AlGaIn2O6 (P-6m2), +4.5% shear strain between [0001] and [11-20]
functional: PW91
CBM effective mass: 0.21 m_0

Pb8S3Se5 (Pm), +1.6% biaxial strain in the (001) plane
functional: optB88-vdW
CBM effective mass: 0.14 m_0

CsCl-type IRb (Pm-3m)
functional: r²SCAN
CBM effective mass: 0.30 m_0
experimental value: IRb (Fm-3m): electron mass 0.365 mₑ (the bare band mass, the polaron's being 0.72)

Al8S3Se5 (Pm)
functional: PBE+D3
remark: doubtful
CBM effective mass: 0.50 m_0

Al3AsGaP3 (R3m), -1.2% uniaxial strain along [0001]
functional: r²SCAN+D3(BJ)
CBM effective mass: 0.34 m_0

I2PPbY (P-6m2)
functional: r²SCAN+rVV10
CBM effective mass: 1.09 m_0

Al2BaO6Zr (P4/mmm)
functional: r²SCAN
CBM effective mass: 0.65 m_0

GeSnI4, sheet
functional: PBE
CBM effective mass: 0.26 m_0

Bi3Ca2Mg4Sb (P3m1), on the lattice of Ca2Mg4AsBi3
functional: r²SCAN
CBM effective mass: 0.32 m_0

Ga2NbO8Sb (Cm)
functional: PBEsol
CBM effective mass: 0.44 m_0

AlGaIn2Se6, isolated sheet, +6% biaxial strain in its plane
functional: revPBE+D3(BJ)
CBM effective mass: 0.36 m_0

Br4PbSn (P2/m)
functional: r²SCAN
CBM effective mass: 0.42 m_0

Ge4Se7Sn4Te (Pm)
functional: LDA
remark: doubtful
CBM effective mass: 0.19 m_0

BaCaO6Ti2 (P4mm), +3% biaxial strain in the (001) plane, other dimensions held
functional: PBE
remark: doubtful
CBM effective mass: 0.79 m_0

Zn6S5Te (Cm), +1% uniaxial strain along [100]
functional: PBE
CBM effective mass: 0.15 m_0

Hf3S5Se3Zr (Pm), +4.5% uniaxial strain along [100]
functional: GLLB-SC
CBM effective mass: 0.55 m_0

Cu2GaInO4 (P-3m1), at 12 GPa
functional: PW91
CBM effective mass: 0.50 m_0

AlGa3O6 (Cm), +2% biaxial strain in the (010) plane, other dimensions held
functional: PBEsol
CBM effective mass: 0.26 m_0

O4TiZr (C2/m), -1.5% biaxial strain in the (001) plane
functional: PBEsol
CBM effective mass: 0.75 m_0

HfO6Sr2Ti (Amm2)
functional: LDA
remark: doubtful
CBM effective mass: 1.58 m_0

SSeW (P3m1), +1.5% uniaxial strain along [11-20], other dimensions held
functional: GFN1-xTB (tight binding)
CBM effective mass: 0.56 m_0

O3-CoNaO2 (R-3m), at 15 GPa
functional: PBE
remark: doubtful
CBM effective mass: 1.14 m_0

GeO8SiSn2 (Pm), -0.75% biaxial strain in the (001) plane
functional: PBEsol
CBM effective mass: 0.25 m_0

TaNb3N4 (C2), +1.5% shear strain between [100] and [001]
functional: PBE
remark: doubtful: the k-points may have missed a band edge, or a crossing of bands
CBM effective mass: 0.51 m_0